Calculated properties

Sr2ZnTeO6 (C2/m) by HSE → computed band gap 3.46 eV; vs lab value: band gap = 4.14 eV (powder, 298 K, diffuse reflectance)
CuScSeS (P3m1) by r²SCAN → formation energy -1.38 eV/atom
K$_4$Ta$_3$O$_{10}$ (I4/mmm) by r²SCAN → shear modulus 67 GPa, Young's modulus 169 GPa
L12 MnZn$_3$ by r²SCAN → net magnetic moment 0.00 μB/atom
Mg$_3$Ni$_7$As$_4$ (C2/m) by r²SCAN → volume 13.7 Å³/atom
spinel cadmium aluminate (Fd-3m) by G0W0@r²SCAN, before the exciton → computed band gap by G0W0, before the exciton 5.44 eV
orthorhombic CsMgH$_3$ by r²SCAN → formation energy -0.34 eV/atom
FeSi-type AuBe by r²SCAN → shear modulus 49 GPa, Young's modulus 134 GPa
ZrCoGe$_2$ (Pbam) by r²SCAN → largest atomic moment 1.13 μB, magnetisation 0.00 T, size of the spin polarisation at Fermi level 0.00 %, lead of parallel spins over the best other order -5 meV per magnetic atom
Sr$_3$AsP$_2$ (P-62m) by the RPA on formation and cohesion (on r²SCAN's orbitals) (remark: from grey As) → formation energy by the RPA -1.21 eV per atom
Mn$_5$FeCo$_6$ (Cmmm) by r²SCAN → volume 11.5 Å³/atom
Nb$_2$Mn$_3$Ni (P6$_3$/mmc), (10-12) surface by r²SCAN → surface energy 2.40 J/m2
In2SbP (I-42d), (211) surface by r²SCAN → surface energy 0.62 J/m2
FeBe$_3$ (Pm-3m) by r²SCAN → bulk modulus 154 GPa
Fe3Zn5 (Cmmm), (111) surface by r²SCAN → surface energy 1.63 J/m2
Hf2ZrB6 (P6/mmm) by the RPA on the bulk modulus (on r²SCAN's orbitals) → bulk modulus by the RPA 255 GPa
MoCoP (Pnma) by r²SCAN → volume 11.9 Å³/atom
ordered Cd$_{0.2}$Zn$_{0.8}$S (Imm2) by r²SCAN → net magnetic moment 0.00 μB/atom
holmium gallium garnet (Ho$_3$Ga$_5$O$_{12}$) by r²SCAN → volume 11.4 Å³/atom; vs lab value: volume = 11.60 Å³/atom (300 K, diffraction)
VFeCoGe (F-43m) by r²SCAN → volume 11.7 Å³/atom
TiAsTe (Immm), (010) surface by r²SCAN+rVV10 → surface energy 0.73 J/m2
fcc lanthanum by the RPA on formation and cohesion (on r²SCAN's orbitals) → formation energy by the RPA 0.00 eV per atom
K$_2$VO$_3$ (Cmcm) by r²SCAN+DMFT on the frontier bands at 600 K, paramagnetic → gap of the paramagnet by DMFT on the frontier bands 3.34 eV, lasting local moment by DMFT on the frontier bands 1 μB
Li2LaZn2Si2 (R-3m) by r²SCAN → volume 18.0 Å³/atom
dicalcium silicate (P-3m1) by r²SCAN → formation energy -3.22 eV/atom; vs lab value: Ca2SiO4 (monoclinic, P21/c): formation enthalpy = -2308 kJ/mol
TaNiTe$_2$ (Pmna) by r²SCAN+rVV10 → formation energy -0.42 eV/atom
florenskyite (TiFeP) by r²SCAN → formation energy -0.99 eV/atom
Mn$_2$Co$_3$Si (Cmmm) by the RPA on formation and cohesion (on r²SCAN's orbitals) (remark: from α-Mn and ferromagnetic hcp Co) → formation energy by the RPA -0.224 eV per atom
ScHBr$_2$ (Immm) by r²SCAN → formation energy -1.42 eV/atom
Hf$_2$Bi (I4/mmm) by r²SCAN+D4 → computed band gap 0.00 eV
Ag$_2$PbGeS$_4$ (Ama2) by HSE → computed least direct gap 2.34 eV, computed band gap with spin-orbit coupling 1.85 eV; vs lab value: band gap = 1.82 eV (absorption onset)
ThSi2 (P6/mmm), (10-11) surface by r²SCAN → surface energy 0.97 J/m2